First-principles data

## AuLa2Ni4Sb3 [P-4m2, tetragonal], Cd on the Au site, substitution level 1/4
r²SCAN results
density of states within about 0.4 eV of the Fermi energy: 0.542 states/eV per atom

## CaLaPt4Sn2 [P-6m2, hexagonal], Pb on the Sn site, substitution level 1/8
HSE results
density of states within about 0.4 eV of the Fermi energy: 0.417 states/eV per atom

## RbMnSe2 [I-4m2]
GGA-PBEsol results
density of states within about 0.4 eV of the Fermi energy: 0.460 states/eV per atom
near-EF spin polarization: 94.26 %
largest single-site spin moment (m_max): 3.651 Bohr magnetons

## FeAl [Pm-3m]
TM results
density of states within about 0.4 eV of the Fermi energy: 1.112 states/eV per atom
near-EF spin polarization: -67.09 %
largest single-site spin moment (m_max): 0.689 Bohr magnetons
lab value: ordered moment 0 μB (for Fe)

## Ba2Ga3In [Fmmm, orthorhombic]
optB88-vdW results
density of states within about 0.4 eV of the Fermi energy: 0.638 states/eV per atom

## AlGa2N2P [P3m1, trigonal], Fe on the Ga site (next to 4 N), substitution level 1/8
TASK results
density of states within about 0.4 eV of the Fermi energy: 0.160 states/eV per atom
near-EF spin polarization: -70.74 %
net spin magnetisation per cell: 4.382 Bohr magnetons
largest single-site spin moment (m_max): 3.777 Bohr magnetons

## Ba2GaGePt6 [R-3m, rhombohedral]
GGA-PBEsol results
density of states within about 0.4 eV of the Fermi energy: 0.385 states/eV per atom

## GaZn4 [C2/m, monoclinic]
GGA-PBEsol results
density of states within about 0.4 eV of the Fermi energy: 0.280 states/eV per atom

## Cu3SbSe4 [Pmn21, orthorhombic]
HSE results
density of states within about 0.4 eV of the Fermi energy: 0.086 states/eV per atom

## AlCu2Pt2 [R-3m, rhombohedral]
GGA-PBEsol results
density of states within about 0.4 eV of the Fermi energy: 0.583 states/eV per atom

## Al7CoCu2Rh [C2, monoclinic]
MS-PBEl results
density of states within about 0.4 eV of the Fermi energy: 0.307 states/eV per atom

## AsYZr [I4/mmm, tetragonal]
GGA-PBEsol results
density of states within about 0.4 eV of the Fermi energy: 0.806 states/eV per atom